Computed values

According to DFT (PBE), AgPtNi$_2$Cd$_3$Sn$_3$ in Pm has a calculated band gap E$_g$ of 0.00 eV.

According to DFT (PBEsol), the (11$\bar{2}$0) intermetallic CoCuGa$_3$ surface in P3m1 (film thickness 6.2 Å) has a WF of 4.80 eV.

According to DFT-LDA, C substituting for N in ScGa2AlN4 in P-42m (6.25% C) has a calculated max. energy gap near E$_F$ of 1.514 eV and a calculated E$_{gap}$ (HOMO-LUMO) of 0.747 eV.

According to DFT-LDA, reidite (ZrSiO$_4$) (remark: doubtful: it includes the strain energy of another functional's geometry) has a formation energy per atom of -3.54 eV atom⁻¹. In experiments on ZrSiO4 (I41/amd), the formation enthalpy is -2024 kJ/mol (298 K, NIST-JANAF thermochemical tables).

At the PBE+D3(BJ) level, AlNbN$_2$Br$_2$ in Pm shows a shear modulus (VRH average) of 23.14 GPa, an E$_{VRH}$ of 61.03 GPa and a ν$_{VRH}$ of 0.319.

At the DFT (PBE) level, the (0001) rhombohedral In$_2$O$_3$ surface (film thickness 7.3 Å) shows an electron affinity (EA) of 5.12 eV. Experimentally, In2O3 (Ia-3) has an electron affinity of 4.5 eV.

At the PET-OMat-S+D3(BJ) (machine-learned potential) level, Cs$_2$Ge$_2$ICl$_2$Br$_3$ in P1 shows a bulk modulus B of 13 GPa.

At the DFT (PBE) level, cubic double perovskite Sr$_2$AlTaO$_6$ shows a formation energy per atom of -3.08 eV atom⁻¹.